HSE06 run on orthorhombic GaIn3Se2Te2 [F222], +2% strain applied along the [001] axis finished: calculated band gap = 0.43 eV
PBE run on cubic Ag3Sn [Pm-3m] finished: atomic volume = 19.6 A^3/atom; vs measured: Ag3Sn (Pmmn): volume = 18.49 Å³/atom (diffraction)
HSE06@PBE run on Al2BN3, sheet, -2% biaxial strain in its plane finished: calculated lowest direct bandgap = 4.472 eV
PBE run on tetragonal CoIrNiSi6 [I4mm] finished: electronic density of states near the Fermi level (within about 0.2 eV) = 0.292 states/eV per atom
PET-OMAD-S (machine-learned potential) run on rhombohedral AlGa3O6 [R3], biaxially strained by +1.5% in the (0001) plane finished: energy difference ΔE with respect to the unstrained lattice = 5.872 meV/atom, average of the two in-plane principal stresses (tension taken as positive) = 6.560 GPa
PBE run on monoclinic Ag3O4P [C2/c], biaxially strained by +1% in the (010) plane finished: electron effective mass m* = 0.59 m₀
MACE-MPA-0 (machine-learned potential) run on monoclinic LaLuS3 [C2/m] finished: heat of formation = -2.02 eV atom⁻¹
PBE run on tetragonal BaO3Ti [P4mm], biaxially strained by +3% in the (110) plane finished: (110) out-of-plane strain = -1.333 %
HSE06@PBE run on monoclinic AlGa3Sb4 [Cm] finished: calculated lowest direct bandgap = 0.703 eV
HSE06 run on tetragonal HfO8SiSnTi [I-4m2], P = 16 GPa finished: calculated band gap = 4.61 eV
HSE06@PBE run on Si2As2O [Cmc21] finished: calculated lowest direct bandgap = 1.859 eV
PBE run on CuNbO3 [R-3c], -2% uniaxial strain along [11-20] (remark: doubtful: the gap is so narrow that the bands may be inverted) finished: electron effective mass m* = 0.47 m₀
PBE run on CuAu-ordered GaAlN2 [P-4m2], -1.5% biaxial strain in the (110) plane finished: atomic volume = 11.0 A^3/atom
PBEsol run on fluorite-type Al2Cu [Fm-3m] finished: elastic constant C44 = 65.52 GPa, Poisson's ratio (Hill) = 0.261, speed of sound (longitudinal, polycrystalline) = 6.630 km s⁻¹, transverse wave speed cT in a polycrystalline solid = 3.773 km s⁻¹, Debye temperature ΘD from the average sound velocity = 498.8 K; vs measured: Al2Cu (I4/mcm): Poisson's ratio = 0.34 (4.2 K, ultrasonic pulse-echo), Debye temperature = 402 K (single crystal, from elastic constants, pulse-echo-overlap elastic constants at 4.2 K)
PBE run on hexagonal Ge3Ni8Si [P-6m2] finished: atomic volume = 11.7 A^3/atom
r2SCAN run on hexagonal Ti2Zr [P6/mmm], biaxially strained by +0.5% in the (0001) plane finished: electronic density of states near the Fermi level (within about 0.2 eV) = 0.944 states/eV per atom, mean magnitude of the group velocity on the Fermi surface = 2.445 10⁵ m/s, energy difference ΔE with respect to the unstrained lattice = 0.471 meV/atom, average of the two in-plane principal stresses (tension taken as positive) = 1.118 GPa
PBEsol run on fluorite HfO2 finished: direction-averaged hole mass mh (harmonic mean) = 0.716 m₀
PBE run on tetragonal FeNi3Pt [I4mm], biaxially strained by -2% in the (001) plane finished: atomic volume = 12.0 A^3/atom
PBE run on Co9Rh [Amm2] finished: atomic volume = 11.3 A^3/atom
PBEsol run on hexagonal N2NbTa [P-6], biaxially strained by -3% in the (0001) plane finished: (0001) out-of-plane strain = 1.687 %
PBE run on CuMnSb [I-4m2], -1% biaxial strain in the (100) plane finished: atomic volume = 18.6 A^3/atom
PET-OMAD-S (machine-learned potential) run on hexagonal BaCd10Sr [P6/mmm] finished: atomic volume = 24.7 A^3/atom
LDA run on hexagonal AsBe2K2Sb [P-6m2] finished: electron effective mass m* = 0.42 m₀
PBE run on kagome LuMn6Sn6 [P6/mmm], biaxially strained by +2% in the (0001) plane finished: lattice parameter a = 5.539 Å, c-axis length = 8.876 Å, crystallographic density Dx = 8.570 g/cc, mean NN distance = 2.767 Å, smallest first-neighbour distance of lutetium = 2.958 Å, maximum first-shell Lu–neighbour separation r_max = 3.539 Å; vs measured: unstrained LuMn6Sn6 (P6/mmm): a = 5.507, c = 8.994 Å
PBE run on cubic O3W [Im-3], under +5.4% shear between [001] and [110] (remark: doubtful) finished: electron effective mass m* = 0.24 m₀; vs measured: unstrained O3W (P21/c): electron mass = 0.9 m_e (298 K, approximate value)
r2SCAN run on orthorhombic HfSi4Zr3 [Pmm2] finished: calculated band gap = 0.00 eV
PET-OMAD-S (machine-learned potential) run on CrB-type SiSr finished: atomic volume = 26.7 A^3/atom; vs measured: volume = 27.64 Å³/atom (diffraction)
PBE run on orthorhombic ClCuMgP [Pmm2], -0.75% strain applied along the [100] axis finished: calculated band gap = 0.00 eV
PBE run on rhombohedral Co3FeMnNi3 [R-3m], biaxially strained by -0.8% in the (0001) plane finished: electronic density of states near the Fermi level (within about 0.2 eV) = 1.182 states/eV per atom, spin polarization near the Fermi level = -6.18 %, maximum site-projected spin moment = 2.698 μ_B
PBEsol run on orthorhombic AlCu6Ge [Pmm2] finished: atomic volume = 12.1 A^3/atom
SevenNet-0 (machine-learned potential) run on β-N4Sn3 finished: lowest optical phonon frequency at Γ (imaginary shown as negative) = 54.08 cm^-1
WC run on monoclinic BiNaO6TiZr [Cm] (remark: doubtful) finished: direction-averaged hole mass mh (harmonic mean) = 1.776 m₀